First-principles data

Within PBEsol, tetragonal Ti2BaAs2O (space group P4/mmm) is found to have a lattice constant a of 4.006 Å and a lattice constant c of 7.239 Å. As measured, it has a = 4.046, c = 7.272 Å (powder).